At the r²SCAN level, Co4Si3Ge in R3, rhombohedral shows a cell volume per atom of 10.9 Å³/atom.
At the GGA-PBEsol level, a substitutional Si impurity at the Al site (site 2 of 2) in indium aluminum arsenide (InAl2As3) in P3m1, trigonal (site fraction 1/8) (remark: doubtful) shows a cell spin magnetic moment of 0.443 Bohr magnetons and a maximum local spin moment of 0.062 Bohr magnetons.
According to GGA-PBE, the wolframite-type scandium tantalate(001) surface (5.1 Å thick film) has an average nearest-neighbor distance of 1.908 Å, a film thickness (nucleus to nucleus) of 4.245 Å and a minimum distance between any two atoms of 1.836 Å.
At the r2SCAN+rVV10 level, Sn2S3Se in Cm, monoclinic shows a calculated energy gap of 1.39 eV.
According to GGA-PBEsol, the chalcopyrite silver thiogallate(110) surface in I-42d, tetragonal (14.0 Å thick film) has an ionisation energy of 5.94 eV.
At the PET-OMat-S (machine-learned potential) level, intermetallic Co2NiCu2 in P3m1, trigonal shows a bulk modulus B of 168 GPa.
According to GGA-PBE, the intermetallic MnFeCo2(010) surface in Immm, orthorhombic (4.1 Å thick film) has an average nearest-neighbor distance of 2.389 Å, a film thickness (nucleus to nucleus) of 2.407 Å and a minimum distance between any two atoms of 2.308 Å.
At the PW91 level, strontium calcium osmium hydride (SrCaOsH6) in F-43m, cubic (remark: doubtful) shows a directionally averaged hole effective mass (harmonic mean) of 6.462 m_0.
According to PET-OMat-S (machine-learned potential), the intermetallic Au4Ag(10-11) surface in R-3m, rhombohedral (7.6 Å thick film) has a surface energy of 0.80 J/m^2.
At the GGA-PBEsol level, the (110) surface of InGa2N3 in Cmc21 (9.9 Å film) shows a calculated energy gap of 1.04 eV.
At the GGA-PBE level, intermetallic Li4Mg3Cd in R-3m, rhombohedral shows a formation enthalpy of -0.14 eV per atom.
According to GGA-PBE, FePd (iron palladium) in R-3m, rhombohedral (remark: without LO-TO splitting) has an ω_max(Γ) of 231 cm-1.
At the RPBE level, SnSiGe2O8 in P-1, triclinic (remark: doubtful: it includes the strain energy of another functional's geometry) shows a formation enthalpy of -1.41 eV per atom.
At the r²SCAN level, a neutral Cl vacancy in Rb2SbCl6 in Fm-3m (36-atom cell) shows a mean radial displacement of the defect's first coordination shell (positive outward) of -0.250 Å and a maximum change in position of a host atom of 0.326 Å.
According to r²SCAN, a substitutional Zr impurity at the Nb site in Cr3Si-type triniobium aluminide (4.17% Zr doping) (remark: doubtful: the average over energy may be far from the value at the Fermi level itself, and can even change the other way) has a N(E) within ~0.4 eV of E_F of 1.172 states/eV per atom.
According to GGA-PBE, intermetallic RuIr in R-3m, rhombohedral has a calculated energy gap of 0.00 eV.
At the PET-MAD-S 1.6+D3(BJ) (machine-learned potential) level, Sb4Se3SI4 in Pm, monoclinic shows a formation enthalpy of -0.50 eV per atom.
According to r²SCAN, Hf4CN2 in I-4m2 has a lattice parameter a of 4.548 Å and a cell length c of 9.174 Å.
According to GGA-PBE, a neutral interstitial O atom in niobium vanadium nitride (NbVN2) in Pmm2, orthorhombic (32-atom host supercell) has a maximum change in position of a host atom of 0.682 Å.
At the r²SCAN level, a (001)-oriented surface of KF (potassium fluoride) in Fm-3m, cubic (13.6 Å thick film) shows a calculated lowest direct bandgap of 5.967 eV. When bulk KF (Fm-3m) is measured, the band gap is 10.8 eV.
At the GGA-PBEsol level, the Ge3SSeTe(11-20) surface in P3m1, trigonal (6.0 Å thick film) (remark: doubtful: the cells may differ in a second way, such as a distortion that only some of them made, so their differences needn't come from the stated change) shows a surface energy of 0.43 J/m^2.
At the GGA-PBE level, a (001)-oriented surface of Ag (silver) in Fm-3m, cubic (8.0 Å thick film) (remark: doubtful: it includes the strain energy of another functional's geometry) shows a surface energy of 0.77 J/m^2. Experimentally, Ag (Fm-3m) has a mean surface energy of 1.13 J/m² (solid-vapor interface).
At the LDA level, the intermetallic TiRu2Cu(110) surface in P4/mmm, tetragonal (6.5 Å thick film) (remark: doubtful: it includes the strain energy of another functional's geometry) shows a surface energy of 2.47 J/m^2.
According to GW (G₀W₀@PBEsol), cubic cesium lead bromide in Pm-3m, cubic has a calculated energy gap of 2.21 eV.